Calculations on monoclinic Ag5Pb2O6 (#12) with DFT-PBEsol yield a volumetric mass density of 8.62 g/cc and a DOS at EF of 0.15 per eV per atom.
With DFT-PBE, we obtain for cubic ErMg (#221) a V/N of 27 Å3/atom. Experimentally, it has a volume of 26.49 Å³/atom (diffraction).
Calculations on Na2CrCl4 (P21/c) with r²SCAN+U yield a ΔEf of -1.8 eV per atom.
Calculations on HP-bismuth trioxide with DFT (r2SCAN) yield a V/N of 16 Å3/atom. Experiment gives Bi2O3 (P-421c) a volume of 16.91 Å³/atom (diffraction).
Calculations on monoclinic Y2SnICl (#10) with DFT (r2SCAN) yield a net magnetic moment μ of 0.0 μB per atom.
Calculations on a neutral Se vacancy (VSe) in hexagonal NaTaSe2 (#194) with DFT (r2SCAN) yield an E_vac (most electronegative element) of 4.05 eV and a change in net magnetic moment per vacancy of 0.00 μB.
With hybrid DFT (HSE06), we obtain for trigonal BeB2O4 (#144) a ΔEf of -2.6 eV per atom.
With r²SCAN+U, we obtain for tetragonal MnB2O4 (#82) a net magnetic moment μ of 0.0 μB per atom.
Calculations on hexagonal Co4NiRh (#174) with DFT (r2SCAN) yield a ΔEf of 0.0 eV per atom.
With r²SCAN with independent particles and HSE06's gap, at 589 nm, we obtain for trigonal TlLu2AsSe2 (#164) (gap: HSE06, wavelength: 589, thickness: 500) a n at 589 nm (for ħω < direct Eg) of 3.59 and a double refraction at 589 nm (if that is longer than the direct-gap wavelength) of 0.029.
With DFT (r2SCAN), we obtain for K3BP2 (Immm) a theoretical bandgap energy of 2.0 eV.
Calculations on RbBa2F5 (R3m) with hybrid DFT (HSE06) yield a net magnetic moment μ of 0.0 μB per atom.
With DFT (r2SCAN), we obtain for monoclinic Na2Li2PbO4 (#12) a volumetric mass density of 5.51 g/cc and an energy of cohesion of 3.78 eV per atom.
With DFT (r2SCAN), we obtain for cubic Os2TaGa (#225) a volumetric mass density of 17.59 g/cc, an energy of cohesion of 7.15 eV per atom and a DOS at EF of 0.04 per eV per atom.
Calculations on rhombohedral CsScTe2 (#166) with r²SCAN+rVV10 yield a V/N of 35 Å3/atom.
Calculations on orthorhombic Eu3FeO6 (#36) with DFT (r2SCAN) yield a theoretical bandgap energy of 0.3 eV.
With DFT (r2SCAN), we obtain for tetragonal RuPd2Be3 (#123) a net magnetic moment μ of 0.0 μB per atom.
Calculations on tetragonal ScCu2Si2 (#139) with DFT-PBE yield a volumetric mass density of 5.13 g/cc, an energy above the convex hull of competing phases of -30 meV/atom, an energy of cohesion of 4.56 eV per atom and a DOS at EF of 0.22 per eV per atom.
With DFT (r2SCAN), we obtain for TiPd (Cmcm) a largest local moment of 0.31 μB, a spontaneous magnetization of 0.00 T, a modulus of the electron spin polarization P(EF) of 0.0 % and an energy change from FM to the most stable non-FM ordering of -5 meV per magnetic atom.
Calculations on cubic Ba2CdReO6 (#225) with DFT (r2SCAN) yield a ΔEf of -2.3 eV per atom.
With DFT (r2SCAN), we obtain for Mn3FeP4 (Cc) a largest local moment of 2.02 μB, a spontaneous magnetization of 0.66 T, a modulus of the electron spin polarization P(EF) of 58 % and an energy change from FM to the most stable non-FM ordering of 24 meV per magnetic atom.
Calculations on monoclinic SrLaVO4 (#5) with r²SCAN+U yield a ΔEf of -3.2 eV per atom.
Calculations on TiVF6 (P312) with r²SCAN+U yield a net magnetic moment μ of 0.4 μB per atom.
With hybrid DFT (HSE06), we obtain for rhombohedral rubidium fluoride (#160) a theoretical minimum direct band gap of 7.75 eV. In experiments on RbF (Fm-3m), the band gap is 10.4 eV.